O4 Pb2 Sn1 [No. 135], P = 6 GPa | DFT (PBE) | theoretical band-gap energy: 2.10 eV
Ge1 N4 Si2 [No. 74], (001) biaxial strain, ε = -2.4% | GFN1-xTB (tight binding) | strain-induced change in total energy: 15.77 meV atom⁻¹ | mean in-plane stress σ∥ (positive = tensile): -11.65 GPa
PtNiGe2 [Pmn21], +5.4% shear strain between [010] and [001] | DFT (PBEsol) | average distance from each atom to its closest neighbor: 2.409 Å | shortest Pt–X distance (X in the first shell): 2.377 Å | longest Pt bond length in the first coordination shell: 2.934 Å
Mo2 Nb1 Ta1 [No. 225], at the lattice parameters of NbWMo2 | DFT (PBEsol) | lowest optical phonon frequency at Γ (imaginary shown as negative): 198.8 1/cm
As3 Ga1 In3 Sb1 [No. 25] | DFT-LDA | cell volume per atom: 28.0 Å³/atom
WMoSe4, sheet, -1.2% biaxial strain in its plane | DFT (PBEsol) | CBM depth below vacuum: 3.71 eV
ω-Nb [No. 191] | DFT (PBE) (remark: without LO-TO splitting) | ω_max(Γ): 192 1/cm
C1 Hf1 N1 Nb1 [No. 160], at the lattice parameters of TiNbCN | DFT (PBE) | N(E) within ~0.2 eV of EF: 0.297 states/eV per atom | Fermi velocity averaged over the Fermi surface: 7.252 10⁵ m/s | direction-averaged ωp: 6.820 eV | basal-plane Drude plasma energy ħω_p: 7.408 eV | c-axis unscreened plasma energy: 5.456 eV | product of resistivity and electron mean free path, averaged over directions: 8.638 10⁻¹⁶ Ω m²
As1 Ga1 | DFT (PBE) | E_form: -0.35 eV/atom; vs measured: formation enthalpy = -17 kcal/mol (298 K)
Cs1 Cu1 O2 [No. 63], (001) biaxial strain, ε = +0.75% | DFT (PBEsol) | cell volume per atom: 21.8 Å³/atom; vs measured: unstrained Cs1 Cu1 O2 (Cmcm): volume = 21.59 Å³/atom (diffraction)
Al1 La1 Na1 O6 Ta1 [No. 216] | DFT (PBEsol) | cell volume per atom: 11.4 Å³/atom
Ge3 N8 Si2 Sn1 [No. 6], -0.75% uniaxial strain parallel to [100] | MACE-MPA-0 (machine-learned potential) | cell volume per atom: 12.6 Å³/atom
Al1 Ga2 In1 Sb4 [No. 6] | DFT-LDA | lowest optical phonon frequency at Γ (imaginary shown as negative): 42.05 1/cm
BaNi2AsSb [I4mm] | MACE-MPA-0 (machine-learned potential) | lowest optical phonon frequency at Γ (imaginary shown as negative): -50.59 1/cm
Al2 As1 B2 N3 [No. 156] | PBE+D3(BJ) | cell volume per atom: 10.2 Å³/atom
Al6 Ir5 Rh1 [No. 123] | DFT (PBEsol) | cell volume per atom: 13.3 Å³/atom
Hf1 O6 Pb2 Ti1 [No. 38] | MACE-MPA-0 (machine-learned potential) | lowest optical phonon frequency at Γ (imaginary shown as negative): -66.14 1/cm
Bi1 Cr4 Li1 O8 [No. 119], +2.4% uniaxial strain parallel to [100] | DFT (PBEsol) | cell volume per atom: 11.1 Å³/atom
As4 Mo3 Nb1 [No. 6] | DFT (PBEsol) | E_form: -0.38 eV/atom
N5 Ti4 Zr1 [No. 166], (0001) biaxial strain, ε = +0.8% | DFT-LDA | N(E) within ~0.2 eV of EF: 0.394 states/eV per atom | strain-induced change in total energy: 1.972 meV atom⁻¹ | mean in-plane stress σ∥ (positive = tensile): 4.232 GPa
Cd1 Mg2 O3 [No. 12], (100) biaxial strain, ε = -1.5% | r2SCAN+D4 | theoretical smallest direct gap: 3.050 eV
Bi1 Cr6 O12 Sb1 [No. 216] | PBE+U | E_form: -1.88 eV/atom
O6 Pb2 Sn1 Ti1 [No. 123] | SevenNet-l3i5 (machine-learned potential) | single-crystal elastic constant C44: 72.41 GPa | ν (Hill average): 0.280 | polycrystalline longitudinal sound velocity: 5.526 km/s | vt (polycrystal): 3.053 km/s | Debye temperature ΘD from the average sound velocity: 427.6 K
Ge1 N8 Si5 [No. 6], (001) biaxial strain, ε = -2% | DFT (PBEsol) | theoretical smallest direct gap: 4.226 eV